Calculated properties

When monoclinic C2H5N7O4 (No. 14) (0.5 GPa) is calculated with LDA, the calculated minimum direct band gap is 2.247 eV.
We ran HSE06 on orthorhombic Li2ZnGeS4 (No. 31) and found that its V/N is 20.0 Å³ per atom. Experimentally, Li2ZnGeS4 (Pc) has a volume of 19.84 Å³/atom (296 K, diffraction).
We ran rev-vdW-DF2 on trigonal Hf4SnS9Se (No. 156) and found that its directional harmonic mean hole mass ⟨1/mh*⟩⁻¹ is 0.303 m0.
We ran PBEsol on tetragonal Gd2Li2In (No. 127) and found that its formation energy per atom is -0.15 eV per atom.